DFT results

PET-OMat-S (machine-learned potential) gives Ru3CoNi4 [P4/mmm] (remark: without LO-TO splitting) a maximum zone-center phonon frequency (no LO-TO splitting) of 242 cm^-1. r2SCAN+D3(BJ) predicts that rhenium hexafluoride [R-3, no. 148] (4 GPa) (remark: doubtful: the run may have ended in a false, metastable or unconverged electronic or spin state) has a lattice parameter along the a axis of 4.671 angstrom, a cell parameter along the c axis of 13.07 angstrom, a ρ_calc of 6.054 g/cm³ and a (V − V_0)/V_0 of -15.96 %. In experiments on ReF6 (phase not stated) at ambient pressure, the density is 4.06 g/cm³ (solid, below melting point). DFT-PBEsol predicts that InTe2 [P-3m1] has a V/N of 29 Å3/atom. v2-sregTM gives HfMo2CrN4 [P3m1, no. 156] a spectral reflectance at 589 nm of 60.10 %, an index of refraction n for 589 nm light of 2.411, an extinction coefficient at 589 nm of 3.541, an index of refraction n for 193 nm light of 2.387 and an extinction coefficient at 193 nm of 1.809. DFT-r2SCAN gives W4IrRhAl6 [P-3m1, no. 164] a ρ_calc of 11.50 g/cm³, a nearest-neighbor distance averaged over all atoms of 2.535 angstrom, a lattice parameter along the a axis of 5.064 angstrom, a cell parameter along the c axis of 7.750 angstrom and an avg. NN distance at the W site (16 neighbors) of 2.938 angstrom. DFT-r2SCAN gives SrAuP [P63/mmc, no. 194] an isotropic shear modulus μ (Hill approximation) of 42.93 GPa, a Hill-averaged Young's modulus of 107.2 GPa, a C11 of 163.9 GPa, a C12 of 58.71 GPa, a C13 of 31.70 GPa and a C33 of 98.26 GPa. DFT-r2SCAN gives Cu2CoI4 [Fmm2, no. 42] ((001) in-plane biaxial strain of +2.25%, no out-of-plane cell relaxation) a theoretical band-gap energy of 0.9 eV. DFT (LDA) gives La2MnCuSi4 [Amm2, no. 38] a DOS within ~0.2 eV of E_F of 0.644 states/eV per atom, a spin polarisation in the vicinity of the Fermi level of -39.49 % and a maximum local spin moment of 2.196 μB. DFT-r2SCAN gives bismuth niobate [Cmc21, no. 36] (uniaxial strain ε = -2% along [010]) (remark: doubtful) a CBM effective mass of 0.82 m_e. DFT-r2SCAN predicts that HfTa4W5 [P4/mmm] (+3.6% shear strain between [100] and [001]) has a DOS within ~0.2 eV of E_F of 0.879 states/eV per atom, an E_strain of 4.972 meV per atom and a shear stress component of 2.579 GPa. rev-vdW-DF2 gives TiSn3S8 [P3m1, no. 156] (uniaxial strain ε = +1% along [1-100]) a V/N of 22 Å3/atom. r2SCAN+D3(BJ) gives C8H12O4 [P-1] (at 2 GPa) a lowest ω_opt(Γ) (< 0 if imaginary) of 95.10 cm^-1. DFT-r2SCAN gives In3Al2GaN5As [Cm, no. 8] (uniaxial strain ε = -1.5% along [010]) a first-shell Ga bond distance (max.) of 2.319 angstrom and an average Poisson strain of 0.388 %. MS-B86bl gives Mo3Zn [Pm-3n, no. 223] a DOS within ~0.2 eV of E_F of 0.624 states/eV per atom. DFT-PBEsol predicts that nickeline (nickel arsenide) [P63/mmc, no. 194] (biaxial ε_∥ = +1.5%, (0001) plane) has a V/N of 14 Å3/atom. In the lab, unstrained NiAs (P63/mmc) shows a volume of 14.07 Å³/atom (diffraction). r2SCAN+D3(BJ) gives C5H12N2S [P21/c, no. 14] (2 GPa) (remark: without LO-TO splitting) a maximum zone-center phonon frequency (no LO-TO splitting) of 3343 cm^-1. DFT-PBEsol gives Ir3Ag2Cu2 [I4mm] a DOS within ~0.2 eV of E_F of 0.717 states/eV per atom. DFT-HSE06 predicts that K3InF6 [I4/m, no. 87] has a theoretical band-gap energy of 7.5 eV. DFT-HSE06 gives ScAu6Bi [P4/mmm, no. 123] (same cell size and shape as ScPd6Bi) a theoretical band-gap energy of 0.0 eV. rev-vdW-DF2 predicts that InScN2 [P-3m1, no. 164] (remark: without LO-TO splitting) has a maximum zone-center phonon frequency (no LO-TO splitting) of 550 cm^-1. SevenNet-l3i5 (machine-learned potential) gives Pd2AuTe6 [P-31m, no. 162] (ordered P-31m structure with 33% unlike-atom pairs) an enthalpy of formation of -0.3 eV atom⁻¹. PET-OMat-S (machine-learned potential) gives Ge2SnSSe2 [Imm2, no. 44] an enthalpy of formation of -0.3 eV atom⁻¹. PET-OMat-S+D3(BJ) (machine-learned potential) predicts that C12H10Cl2HgN2O4 [P-1, no. 2] (2 GPa) has a V/N of 10 Å3/atom. In experiments on C12H10Cl2HgN2O4 (P-1) at ambient pressure, the volume is 11.63 Å³/atom (298 K, diffraction). DFT-PBEsol predicts that CsKLiSb [P21/m, no. 11] has an avg. NN distance at the K site (14 neighbors) of 4.006 angstrom.